DFT results

- InAl3P2SbAs (space group Amm2): PBEsol volume 24.2 Å³/atom
- chalcopyrite CuInS2 (space group I-42d), +3% biaxial strain in the (001) plane: vdW-DF-cx volume 21.8 Å³/atom [expt.: unstrained CuInS2 (I-42d): volume 21.04 Å³/atom (diffraction)]
- intermetallic SrAl2PtPb (space group I4mm): MACE-MPA-0 (machine-learned potential) volume 23.6 Å³/atom
- AgAlS2 (silver aluminum sulfide) (space group P3m1), biaxial ε∥ = +0.5%, (10-10) plane: SCAN+rVV10 volume 18.1 Å³/atom [expt.: unstrained AgAlS2 (P3m1): volume 18.14 Å³/atom (diffraction)]
- ordered AlP0.5As0.5 (space group P-4m2), at p = 8 GPa: PET-MAD-S 1.6 (machine-learned potential) volume 19.8 Å³/atom
- Pb3Cd2S2Se3 (space group R3m): PBEsol volume 24.7 Å³/atom
- FrCdCl3 (francium cadmium chloride) (space group Pm-3m): PBEsol volume 28.6 Å³/atom
- Ca2Ni3 (space group P-3m1): OFR2 volume 21.7 Å³/atom
- PbSiGe4 (space group Cc): HSE06 volume 24.8 Å³/atom
- BaRh3B2 (barium rhodium boride) (space group P6/mmm), biaxial ε∥ = -1%, (0001) plane: HSE06 volume 13.6 Å³/atom
- intermetallic LiPd2Au9 (space group P-3m1): r2SCAN volume 16.7 Å³/atom
- In2STe2 (space group Imm2): PET-OMAD-S (machine-learned potential) volume 31.7 Å³/atom
- SrZn2GaSi (strontium zinc gallium silicide) (space group I4mm), uniaxially strained by +2.4% along [100]: r2SCAN volume 19.7 Å³/atom
- stannite Cu2CdGeTe4, at p = 1 GPa: MACE-MPA-0+D3(BJ) (machine-learned potential) volume 27.9 Å³/atom
- Au2HgGeS2Se2 (space group C2): PBEsol volume 24.1 Å³/atom
- Na3LuBr6 (sodium lutetium bromide) (space group R3): r2SCAN volume 30.3 Å³/atom
- CsRbOsO2F4 (space group Cm), -1.5% biaxial strain in the (001) plane: PBEsol volume 17.4 Å³/atom
- Pb4SSe2Te (space group R3m): SevenNet-l3i5 (machine-learned potential) volume 30.6 Å³/atom
- Na4Ag2BrCl5 (space group Cmmm): r2SCAN volume 22.4 Å³/atom
- K2Cd2OSe2 (space group C2/m), biaxial ε∥ = +3%, (010) plane: HSE06 volume 27.1 Å³/atom
- Sn2Pb3S3Se2 (space group R-3m): PET-MAD-S 1.6 (machine-learned potential) volume 27.1 Å³/atom
- ordered Ta0.5Nb0.5P (space group Pmm2): LDA volume 15.4 Å³/atom
- NiAs-type ScTe, uniaxially strained by -1.5% along [11-20]: PBEsol volume 24.4 Å³/atom
- TiW3 (space group P4/mmm): r²SCAN+rVV10 volume 15.8 Å³/atom